Calculated properties

When In₂PAs (I4̄2d, no. 122) is calculated with PBEsol, the elastic constant C44 is 39.13 GPa, the ν_VRH is 0.292, the HV (empirical estimate) is 4.421 GPa, the polycrystalline longitudinal sound velocity is 4.377 km/s, the polycrystalline transverse sound velocity is 2.370 km/s and the Debye characteristic temperature from elastic data is 263.4 K. We ran r²SCAN on PbSe (Cmcm, no. 63) and found that its computed E_gap is 1.11 eV. Experimentally, PbSe (Fm-3m) has a band gap of 0.27 eV (powder, diffuse reflectance).